Computed values

ordered Mg0.5Cd0.5Te (space group P-4m2, no. 115) was studied in r²SCAN, where its unit cell dimension a equals 4.611 Å and its lattice parameter c equals 6.485 Å. W_Nb in C15 NbCr2 (1 in every 8 substituted) was studied in GGA-PBEsol, where its unit cell dimension a equals 6.852 Å, its average of the 16 shortest interatomic distances from the doping site equals 2.861 Å and its lattice volume change on a per-atom basis equals -0.737 %. As_P in BP (space group I-4m2, no. 119) ((001)-oriented, in-plane biaxial strain of +1.6%, 1 of 16 sites doped) was studied in GGA-PBE, where its unit cell dimension a equals 3.266 Å, its lattice parameter c equals 4.542 Å, its average of the 4 shortest interatomic distances from the doping site equals 2.066 Å and its lattice volume change on a per-atom basis equals 0.507 %. Within GGA-PBEsol, Na2O (space group Fm-3m) is found to have a unit cell dimension a of 5.532 Å, a density of 2.432 g/cc, an average nearest-neighbor distance ⟨d_NN⟩ of 2.395 Å and a minimum distance between any two atoms of 2.395 Å. Experimentally, it has a = 5.55 Å (295 K) and a density of 2.39 g/cm³ (fluorite, X-ray). Within GGA-PBE, LiPt (space group P-6m2, no. 187) is found to have a unit cell dimension a of 2.759 Å and a lattice parameter c of 4.267 Å. In experiments on LiPt (P-6m2), a = 2.728, c = 4.226 Å (diffraction). Within GGA-PBE, S_P (site 3 of 6) in In5AlP6 (space group Pm, no. 6) (1 in every 12 substituted) is found to have a unit cell dimension a of 7.246 Å, a lattice parameter b of 4.175 Å, a lattice parameter c of 10.24 Å, an average of the 4 shortest interatomic distances from the doping site of 2.660 Å and a lattice volume change on a per-atom basis of 1.433 %. Within r²SCAN, Ta_Zr (site 2 of 2) in ordered Hf0.5Zr0.5H2 (space group Imma, no. 74) (1 in every 4 substituted) is found to have a unit cell dimension a of 6.420 Å, a lattice parameter b of 10.11 Å, a lattice parameter c of 6.437 Å, an average of the 8 shortest interatomic distances from the doping site of 1.975 Å and a lattice volume change on a per-atom basis of -2.286 %. hexagonal CsMgCl3 (space group P63/mmc, no. 194) was studied in r²SCAN, where its unit cell dimension a equals 7.294 Å and its lattice parameter c equals 6.164 Å. Measurements on it find a = 7.269, c = 6.187 Å.